Calculated properties

CdIn2GeP4 in Pmn21, #31 | HISS | calculated bandgap energy E_g from HISS 2.08 eV | calculated HISS minimum direct gap minus fundamental gap 0.00 eV
SrBON in R3c, #161, (11-20) slab | DD-RSH-CAM, as a correction to r2SCAN (remark: a learned potential puts a cut that couldn't be used 0.16 J/m² lower) | electron affinity χ calculated with DD-RSH-CAM -2.54 eV | DD-RSH-CAM ionization potential of the most stable surface 3.37 eV
MnBr3 in Fddd, #70 | r2SCAN+rVV10 | volume per atom 26.9 A^3/atom
ordered CaSn0.5Ge0.5Te2 in R-3m, #166 | HSE06 | calculated E_g 1.59 eV
Lu2YC in P3m1, #156, pH: 7 | a Pourbaix diagram (r2SCAN+D4, with tabulated energies of ions and oxides) | Gibbs free energy relative to the stable Pourbaix phases at 0 V and pH 7 4.35 eV per atom | dissolved plus gaseous atom fraction on an O- and H-free basis (pH = 7, E = 0 V) 100 % | PBR based on oxygen-containing solid products (pH 7, 0 V) 0.0
Li3CaMgPN4 in P21/m, #11, (110) slab | r2SCAN (remark: may be polar) | surface energy per unit area 1.15 J/m^2
Ho2ScHfRe6Os2 in P3m1, #156, (10-10) slab | r2SCAN | surface energy per unit area 2.49 J/m^2
ZrOSe in P4/nmm, #129, (001) slab | r2SCAN+rVV10 | ionization energy 6.49 eV
ThPt3Al2 in P6/mmm | r2SCAN | volume per atom 17.9 A^3/atom
Cu2SiO3 in P212121, #19 | HSE06 | formation energy -1.67 eV per atom
Hf8C5 in R-3m, #166 | r2SCAN | net spin moment 0.00 μB per atom
HfTi4N6 in Cmcm, #63, (001) slab | r2SCAN | electron work function 4.18 eV
Ta8SiBSb4H2 in I422 | r2SCAN | formation energy 0.00 eV per atom
Ti4Mo3Co in R-3m, #166, (01-15) slab | r2SCAN | surface energy per unit area 2.42 J/m^2
ordered PdHg0.75Cd0.25 in I4/mmm, #139, (114) slab, slab: large | r2SCAN | adsorption energy E_ads of H at the r2SCAN level -0.27 eV | adsorption energy E_ads of O at the r2SCAN level 1.72 eV | difference in adsorption energies (H minus O) at the r²SCAN level -1.99 eV
HfSnO3 in R-3, #148, nitrogen-on-oxygen substitution | r2SCAN+rVV10, against HSE06's band edges | dopant acceptor level above the VBM 0.61 eV | deepest defect level measured from the nearest band edge 0.61 eV
BaO3 in P-421m, (201) surface | r2SCAN+rVV10 | surface energy per unit area 0.99 J/m^2
α-LiGaO2, (10-17) slab | r2SCAN | surface energy per unit area 1.01 J/m^2
CrRhO3 in R-3, #148 | r2SCANh | highest magnetic moment on any atom 2.40 Bohr magnetons | μ_0M 0.00 T | ferromagnetic stabilization energy relative to the lowest competing magnetic order -20 meV per magnetic atom
AuTaWO6 in C2221 | r2SCAN | net spin moment 0.00 μB per atom
Rb2MgHfS4 in P2/c, #13, (10-1) slab | band alignment in G0W0 (on r2SCAN's bands) | E_vac − E_VBM (G0W0, lowest-energy surface) 5.61 eV | E_vac − E_CBM (G_0W_0) 1.92 eV
KTh2O2Te2Cl in P4/nmm, #129 | r2SCAN+rVV10 | net spin moment 0.00 μB per atom
BiOS in I4/mmm, #139, (103) slab | r2SCAN+rVV10 | surface energy per unit area 0.70 J/m^2
ordered Cs0.5Rb0.5SnI2Br in P21, #4 | r2SCAN+rVV10 | mass density 4.42 g/cm^3 | cohesive energy (E_coh) 2.86 eV per atom
Co4Pt20BP3 in P4/mmm, #123 | r2SCAN | volume per atom 14.6 A^3/atom
GdIn3Ga8F36 in P-3m1 | PBE0 | mass density 4.00 g/cm^3 | E_compound − E_competing phases 20 meV per atom
Ba15CdPt8O24 in Pm, #6 | r2SCAN | net spin moment 0.00 μB per atom
rock-salt BaO in Fm-3m, K on Ba's site | the study of a defect in DD-RSH-CAM (with r2SCAN's lattice and size correction) | depth of the defect donor level below the conduction band edge (DD-RSH-CAM functional) 3.86 eV | E_A − E_VBM of the defect (DD-RSH-CAM) 1.24 eV | deepest defect level from the nearest band edge (DD-RSH-CAM) 1.24 eV
Na3SrNb4O12 in P42mc, #105 | r2SCAN | formation energy -2.85 eV per atom
WS2 in R3m, #160, (0001) slab | r2SCAN+rVV10 | electron affinity E_ea calculated with a semilocal XC functional 4.12 eV | ionization potential (semilocal DFT) 5.03 eV [measured: WS2 (R3m): ionisation energy = 5.74 eV (film, 1 layer)]
Ta6RhGa in Pm-3, #200 | r2SCAN | volume per atom 17.1 A^3/atom
LiTa2S4 in P-3m1, #164, non-spin-polarized | r2SCAN+rVV10 | volume per atom 17.2 A^3/atom